Al4Cu2Ag(100) surface (I4mm, tetragonal), thickness t = 5.5 Å | DFT (r2SCAN) (remark: doubtful: the cells may differ in a second way, such as a distortion that only some of them made, so their differences needn't come from the stated change) | D(E) averaged from about 0.2 eV below to about 0.2 eV above EF 0.387 states/eV per atom
beta-MoMgO4, Au incorporated on the Mg sublattice (Au_Mg) (site 2 of 2), on 1 of 4 sublattice sites | hybrid DFT (HSE06) | calculated width of the largest electronic gap close to EF 2.223 eV | calculated E_gap (HOMO-LUMO) 2.223 eV | cell spin magnetic moment 1 μ_B | highest spin magnetic moment among all atomic sites 0.583 μ_B [experiment: MoMgO4 (C2/m): optical gap 4.97 eV (the energy at which the edge's Urbach tails converge, from 100 to 500 K, by optical absorption, on a single crystal)]
RuNbTa2 (Fm-3m, cubic), neutral Nb vacancy (V_Nb), supercell size: 32 atoms | r2SCAN+SOC | D(E) averaged from about 0.4 eV below to about 0.4 eV above EF 0.644 states/eV per atom
GeS2 (Pc, monoclinic), Sn incorporated on the Ge sublattice (Sn_Ge) (site 1 of 6), on 1 of 12 sublattice sites | hybrid DFT (HSE06) | calculated width of the largest electronic gap close to EF 3.386 eV | calculated E_gap (HOMO-LUMO) 3.386 eV [experiment: undoped GeS2 (phase not stated): band gap 3.4 eV]
Pt3Mn(0001) surface (P6_3/mmc, hexagonal), thickness t = 6.8 Å | DFT (PBEsol) | γ_surf 1.81 J/m^2
scheelite-type VYO4 (I4_1/a, tetragonal), Ti incorporated on the vanadium sublattice (Ti_V), on 1 of 4 sublattice sites | v2-sregTM | calculated width of the largest electronic gap close to EF 2.770 eV | calculated E_gap (HOMO-LUMO) 0.000 eV [experiment: undoped VYO4 (zircon, I41/amd): band gap 3.8 eV (single crystal, optical absorption and reflectance)]
Ti2HfN2(010) surface (Immm, orthorhombic), thickness t = 6.1 Å | r2SCAN+SOC | D(E) averaged from about 0.2 eV below to about 0.2 eV above EF 0.461 states/eV per atom
AlAgZr(11-20) surface (P6_3/mmc, hexagonal), thickness t = 9.1 Å | MS0 | D(E) averaged from about 0.2 eV below to about 0.2 eV above EF 0.965 states/eV per atom
Al2Fe6B (P-62m, hexagonal), neutral Fe vacancy (V_Fe) (13-fold site), 27-atom cell, chemical potentials of the pure elements | DFT (r2SCAN) | defect formation energy 1.57 eV
CaGe2As2 (R-3m, rhombohedral), 2D sheet, 2L | rVV10 | cleavage energy Ecl 0.77 J/m^2
Zn3AuPdNi (I4/mmm, tetragonal) | DFT (PBEsol) | D(E) averaged from about 0.4 eV below to about 0.4 eV above EF 0.324 states/eV per atom | Voigt–Reuss–Hill shear modulus 53.50 GPa | Young's modulus (Voigt–Reuss–Hill average) 144.5 GPa | highest phonon frequency at q = 0 for the cell used in the calculation 235.5 cm⁻¹ | Poisson's ratio (Hill) 0.350 | aggregate compressional wave velocity VP 4.504 km/s
Bi2La3S(11-20) surface (P-3m1, trigonal), thickness t = 8.9 Å | SCAN+rVV10 | D(E) averaged from about 0.2 eV below to about 0.2 eV above EF 0.391 states/eV per atom
Nb2CN (P-6m2), (11-20) surface, 7.5 Å film | DFT (PBEsol) | γ_surf 3.31 J/m^2
HfBi2SrS4O2 (P1, triclinic) | MACE-MPA-0 (machine-learned potential) | polycrystalline shear wave velocity 1.658 km/s | Debye temperature from elastic constants 190.3 K
TaS2 (R-3m), Te substituting for S (site 2 of 2), 1 in 16 | SCAN+rVV10 | D(E) averaged from about 0.4 eV below to about 0.4 eV above EF 0.444 states/eV per atom
MoTiHf2N2(010) surface (Amm2, orthorhombic), thickness t = 11.2 Å | TM | work function φ 3.85 eV